Calculated properties

formula, symmetry, case, experimental value, functional, result
beta-TeO2, Pbca, -, optical gap = 3.7 eV (optical absorption), DD-r²SCANH, computed bandgap energy 4.09 eV
Al6GaP4As3, R3m, +1.6% biaxial strain in the (0001) plane, -, HSE06, a-axis length 3.993 angstrom; unit-cell parameter c 66.84 angstrom; density 3.132 g/cm³; average nearest-neighbor distance ⟨dNN⟩ 2.401 angstrom; d_min(As–first shell) 2.448 angstrom; longest As bond length in the first coordination shell 2.456 angstrom
monoclinic TeSe2, P21, -, -, HSE06+D3(BJ), computed minimum direct energy gap 1.714 eV
tetragonal HfIrSb, P42/mmc, -, -, r²SCAN+SOC, density of states N(E) averaged over approximately EF ± 0.4 eV 0.424 states/eV per atom